Simulation summary

Compound & Space group & System & Method & Result & experimental value \\
\hline
TiGe2 & I4/mmm & - & r2SCAN+SOC & enthalpy of formation -0.21 eV atom⁻¹ & - \\
B1 AlN & - & - & LDA & mean atomic volume 8.0 Å³ per atom & AlN (P63mc): volume 10.43 Å³/atom (diffraction) \\
inverse Heusler Fe$_2$CoSi & - & - & MACE-MPA-0 (machine-learned potential) & G$_H$ 98.73 GPa; Young's modulus E in the Hill approximation 257.3 GPa; C$_{11}$ 295.8 GPa; C$_{12}$ 179.2 GPa; C$_{44}$ 140.6 GPa; Poisson's ratio ν$_H$ in the Hill approximation 0.303 & - \\
lithium chromium telluride LiCrTe$_2$ & R$\bar{3}$m, rhombohedral & - & r²SCAN & ρ$_{calc}$ 4.456 g/cm^3; average nearest-neighbor distance 2.654 Å; length of lattice vector a 4.074 Å; cell length c 24.44 Å; ⟨d$_{NN}$⟩ (Li site, 2-fold coordination) 2.617 Å & - \\
SeOCl$_2$ & P2$_1$/m, monoclinic & pressurized to 1 GPa & r2SCAN+D3(BJ) & length of lattice vector a 4.088 Å; b-axis lattice constant 10.31 Å; cell length c 4.313 Å; ρ$_{calc}$ 3.037 g/cm^3; average nearest-neighbor distance 1.927 Å; shortest bond length from Se to its first coordination sphere 1.610 Å & - \\
intermetallic Sc$_3$Cu$_2$Hg & P4/mmm, tetragonal & - & HSE & lowest ω$_{opt}$(Γ) (< 0 if imaginary) 74.16 cm⁻¹ & - \\
anti-CdI2-type Ti2O & P-3m1 & +6.75% shear strain between [0001] and [1-100] & revTPSS & calculated energy band gap 0.00 eV & - \\
α-BeO & - & [11$\bar{2}$0]–[1$\bar{1}$00] shear strain: +1.8% & MACE-MPA-0 (machine-learned potential) & strain energy 0.927 meV/atom; shear stress τ 2.344 GPa & - \\
hexagonal ZnTe & P6$_3$mc, hexagonal & -2.4% (10$\bar{1}$0) biaxial strain, out-of-plane dimension fixed & DD-r2SCANH & calculated smallest direct gap 2.497 eV & ZnTe (P63mc): band gap 2.3 eV (nanostructure, micro-photoluminescence of single nanowires at room temperature) \\
WPt4Ag3 & I4/mmm & - & TM & mean atomic volume 15.7 Å³ per atom & - \\
intermetallic Sc$_4$Ru$_3$Pd & I4/mmm, tetragonal & - & revTPSS & density of states within about 0.4 eV of the Fermi energy 0.580 states/eV per atom & - \\
In4GaB2P7 & Imm2 & +1% biaxial strain in the (010) plane & HSE & strong-absorption edge at α = 10 × 10⁴ cm⁻¹ 2.714 eV; reflectance (589 nm) 31.22 %; real part of the complex refractive index at 589 nm 3.528; optical constant k at λ = 589 nm 0.129; real part of the complex refractive index at 193 nm 1.856; optical constant k at λ = 193 nm 2.931 & - \\